First-principles data

1. Pb2NiN2 (space group I4/mmm): DFT (PBE) calculated band gap 0.00 eV
2. 8H-carborundum (space group P63mc), +1.6% biaxial strain in the (10-10) plane: EDIP (force field) cell volume per atom 10.6 A^3/atom; vs expt.: unstrained SiC (8-layer polytype, P63mc): volume = 10.34 Å³/atom (diffraction)
3. AlBNP (space group P-6m2), -2.4% biaxial strain in the (0001) plane: PBE+D3(BJ) frequency of the lowest Γ-point optical mode (negative values denote imaginary frequencies) 51.12 cm⁻¹
4. ordered Sn0.5Ge2.5N4 (space group R-3m): PET-OMat-S (machine-learned potential) bulk modulus B_0 189 GPa
5. ordered NaTa0.5Nb0.5S3 (space group R3): DFT (r2SCAN) average electron effective mass 0.55 m₀
6. V4CP2 (space group P-62m), -1.5% uniaxial strain along [11-20]: DFT (PBE) cell volume per atom 11.8 A^3/atom
7. Al2NP (space group P3m1), +2.4% uniaxial strain along [1-100]: DFT (PBE) (remark: doubtful: the k-mesh, or the interpolation on it, may be too coarse; without LO-TO splitting) ω_max(Γ) 630 cm⁻¹
8. ZnGeCl6, two-dimensional crystal, on the lattice of ZnGeBr6: DFT (PBEsol) electron affinity 5.55 eV
9. WTaSe2Te2 (space group P3m1), at 4 GPa: rev-vdW-DF2 cell volume per atom 22.0 A^3/atom
10. fcc copper: revPBE elastic constant C44 72.43 GPa; vs expt.: C44 = 75 GPa (from elastic measurements)
11. LaYAl2O6 (space group R32): DFT (PBE) formation energy from the elements -3.25 eV/atom
12. ordered ZrIn1.5Al1.5 (space group P-4m2), +1.5% uniaxial strain along [001]: DFT (PBE) cell volume per atom 20.1 A^3/atom